Compound & Space group & Case & Method & Remark & Result & experiment \\
\hline
CNbTi & P3m1, trigonal & - & DFT (PBE) & - & unit cell dimension a 3.085 Å; c-axis lattice parameter 4.939 Å & - \\
ZrO2 & - & (100) film, about 9 Å thick, with Sn for the outermost Zr & WC & - & calculated energy gap 0.58 eV & - \\
CdI2-type MgBr2 & P-3m1 & neutral Mg vacancy, under -0.5% of biaxial strain in the (0001) plane, 27-atom cell & PBE+D3(BJ) & - & net spin magnetisation per cell 2 μ_B; largest local spin magnetic moment μ$_{spin}$ 0.214 μ_B & - \\
AgAu$_3$InY & R3m, rhombohedral & - & PET-OMat-S (machine-learned potential) & - & highest Γ-point phonon frequency of the simulation cell 215.0 cm^-1 & - \\
4H-Cu & P63/mmc & (0001) surface, 14.5 Å film & MS2 & doubtful: the k-mesh, or the interpolation on it, may be too coarse & WF 4.93 eV & Cu (phase not stated): work function = 4.48 eV (approximate, surface state affects value, photoelectric threshold) \\
cobalt disilicide (CoSi$_2$) & - & thin film exposing the (111) face, roughly 9 Å in thickness, outermost Si sites occupied by Cu & DFT (PBEsol) & - & near-Fermi-level density of states (DOS, window half-width ≈ 0.2 eV) 0.366 states/eV per atom & - \\
Ge$_3$N$_8$Si$_3$ & R3, rhombohedral & N-site C (C$_{\mathrm{N}}$) (next to 3 Ge), 1 out of 16 & PBE+D3(BJ) & - & net spin magnetisation per cell 1 μ_B; largest local spin magnetic moment μ$_{spin}$ 0.424 μ_B & - \\
GeSi2N4 & P21/m & (010) surface, 4.5 Å film & revTPSS & - & ionization energy 5.93 eV & - \\
Sb$_3$ScSe$_2$Te$_4$ & Pm, monoclinic & nanosheet, 2 monolayers & DFT (LDA) & doubtful & electron affinity χ 5.24 eV & - \\
HfSb$_4$SrZn$_4$ & P2/m, monoclinic & - & DFT (PBEsol) & - & unit cell dimension a 6.767 Å; unit-cell parameter b 4.773 Å; c-axis lattice parameter 7.153 Å; conventional unit-cell parameter β 91.94 deg & - \\
SnO & Pmn21 & sheet, 1 layer & r2SCAN+D3(BJ) & - & energy of cleavage 0.33 J m⁻² & - \\
AsCu$_2$ (100) surface & P4/nmm, tetragonal & film thickness 3.8 Å & MACE-MPA-0 (machine-learned potential) & - & surface formation energy 0.61 J m⁻² & - \\
L12 ZrIr3 & Pm-3m & (111) surface, 6.9 Å film & BLYP & - & WF 4.19 eV & - \\
Ga$_2$InN$_6$Sc$_3$ & C2, monoclinic & - & PET-OMat-S+D3(BJ) (machine-learned potential) & - & speed of sound (shear waves, polycrystal) 4.329 km/s; Debye temperature (elastic) 645.0 K & - \\
Al$_2$C$_2$Ti$_3$Y$_3$ & Cmm2, orthorhombic & Al-site In (In$_{\mathrm{Al}}$) (12-fold site), 1 out of 6 & DFT (PBE) & - & unit cell dimension a 6.426 Å; unit-cell parameter b 6.427 Å; c-axis lattice parameter 9.141 Å; average distance from the dopant site to its 12 nearest neighbors 3.195 Å; atomic volume change ΔΩ/Ω$_0$ 0.544 % & - \\
CaAl2Si2 & P-3m1 & neutral Ca vacancy, under +1% of biaxial strain in the (0001) plane, 30-atom cell, from the pure elements & PET-OMAD-S (machine-learned potential) & - & defect formation enthalpy ΔH$_f$ 3.55 eV & - \\
KBiS2 & R-3m & - & DFT (PBE) & - & unit cell dimension a 4.160 Å; c-axis lattice parameter 22.34 Å & a = 4.12, c = 22.09 Å (single crystal, single-crystal X-ray diffraction) \\
KSb$_2$ (010) surface & C2/m, monoclinic & film thickness 8.4 Å & DFT (r2SCAN) & - & surface formation energy 0.33 J m⁻² & - \\
BrClF$_2$Pb$_2$ & P4mm, tetragonal & neutral F vacancy (V$_{\mathrm{F}}$), 24-atom cell, chemical potentials of the pure elements & DFT (PBEsol) & - & defect formation enthalpy ΔH$_f$ 4.84 eV & - \\
In2AlAsSb2 & P3m1 & (11-20) surface, 9.0 Å film & DFT (PBE) & - & mean nearest-neighbour (NN) spacing 2.676 Å; z$_{max}$ − z$_{min}$ of the slab's atomic positions 7.728 Å; shortest interatomic distance d$_{min}$ 2.652 Å & - \\
Ge$_2$SeTe & P2$_1$/m, monoclinic & nanosheet, 2 monolayers & DFT (LDA) & doubtful: the cells may differ in a second way, such as a distortion that only some of them made, so their differences needn't come from the stated change & energy of cleavage 0.46 J m⁻² & - \\
MnPtSb & F$\bar{4}$3m, cubic & Sb-site As (As$_{\mathrm{Sb}}$), 1 out of 8 & DFT (PBEsol) & - & unit cell dimension a 6.113 Å; average distance from the dopant site to its 4 nearest neighbors 2.571 Å; atomic volume change ΔΩ/Ω$_0$ -1.354 % & - \\
Ga$_3$InN$_4$ & P3m1, trigonal & Ga-site Mn (Mn$_{\mathrm{Ga}}$) (site 2 of 3), 16.7% Mn doping & DFT (PBEsol) & doubtful: the moment doesn't fit the electron count, so bands are partly filled on this k-mesh & calculated electronic gap between occupied and empty levels 0.000 eV & - \\
diaspore (AlHO$_2$) & - & (110) facet, film thickness 4.1 Å & DFT (PBE) & - & ionization energy 6.59 eV & - \\
tetragonal HfNbO4 & No. 115 & substitutional In on the Nb site (In_Nb), on 1 of 4 sublattice sites & DFT (PBE) & doubtful: it includes the strain energy of another functional's geometry & substitutional energy 0.44 eV & - \\
BiSb3Se4Te2 & Pm & sheet, 1 layer & DFT (r2SCAN) & - & ionization energy 5.73 eV & - \\
Al$_4$As$_4$BSb & Imm2, orthorhombic & - & PBE+D4 & - & electron effective mass 0.34 m0 & - \\
zinc-blende cadmium sulfide (110) surface & F$\bar{4}$3m, cubic & film thickness 10.3 Å & DFT (r2SCAN) & - & electron affinity χ 4.22 eV & CdS (P63mc): electron affinity = 4.5 eV (n-type) \\
Mg2Ge2As3P & C2 & - & DFT (PBE) & - & electron effective mass 0.08 m0 & - \\
LaTe3 & - & sheet & DFT (r2SCAN) & - & near-Fermi-level density of states (DOS, window half-width ≈ 0.4 eV) 0.854 states/eV per atom & - \\
In$_2$N$_5$Sc$_3$ & C2/m, monoclinic & - & SevenNet-l3i5 (machine-learned potential) & - & G$_{VRH}$ 93.37 GPa; E$_{Hill}$ 239.0 GPa & - \\
PdPtTe$_4$ (010) surface & C2/m, monoclinic & film thickness 6.1 Å & DFT (LDA) & doubtful & near-Fermi-level density of states (DOS, window half-width ≈ 0.2 eV) 0.395 states/eV per atom & - \\